Computed values

With DFT (PBEsol), we obtain for V2NP in P63/mmc a volume of 10.7 Å³/atom.

With HSE06 hybrid DFT, we obtain for 3R-AgAlO2 (pressurized to 6 GPa) a volume of 10.7 Å³/atom. Measurements on AgAlO2 (P63/mmc) at ambient pressure find a volume of 11.09 Å³/atom (diffraction).

Calculations on Ni5Si in Cmmm, #65 with DFT-LDA yield a volume of 10.0 Å³/atom.

With optB88-vdW, we obtain for BFCl2 in Cmcm, #63 a volume of 20.1 Å³/atom.